DFT results

PET-OMat-S (machine-learned potential) gives Ti3MoN2 (space group Imm2) a cell volume per atom of 12.5 Å^3/atom. PET-MAD-S 1.6 (machine-learned potential) predicts that TiW2 (space group C2/m) has a cell volume per atom of 16.0 Å^3/atom. PBE gives Pd4Au3Ag2In3 (space group Imm2) a cell volume per atom of 17.7 Å^3/atom. As measured, VO2 (P42/mnm) has a volume of 9.77 Å³/atom (diffraction). PET-OMat-S (machine-learned potential) gives vanadium(IV) oxide(R) (remark: doubtful: it relaxed to a cell whose proportions differ from the given one's by over 8%) a cell volume per atom of 10.3 Å^3/atom. PBE gives PbGe5 (space group C2/m) a cell volume per atom of 26.7 Å^3/atom. In the lab, KMgSb (P4/nmm) shows a volume of 31.65 Å³/atom (diffraction). SevenNet-l3i5 (machine-learned potential) gives KMgSb (space group P4/nmm) a cell volume per atom of 32.8 Å^3/atom. PET-OMat-S (machine-learned potential) predicts that Mo3Co3Ge2Si2 (space group Pm) has a cell volume per atom of 14.1 Å^3/atom. r2SCAN+D3(BJ) gives HfSTe (space group P-1) a cell volume per atom of 26.8 Å^3/atom. When BaCoO2 (P3121) is measured, the volume is 16.62 Å³/atom (diffraction). rigid-ion Morse (force field) predicts that BaCoO2 (space group P3_121) has a cell volume per atom of 17.3 Å^3/atom. SevenNet-l3i5 (machine-learned potential) gives InAlN2 (space group P3m1) a cell volume per atom of 13.3 Å^3/atom. PBE gives stannic sulfide (space group Fd-3m) a cell volume per atom of 24.5 Å^3/atom. PBEsol predicts that WPtNi (space group Imm2) has a cell volume per atom of 13.6 Å^3/atom.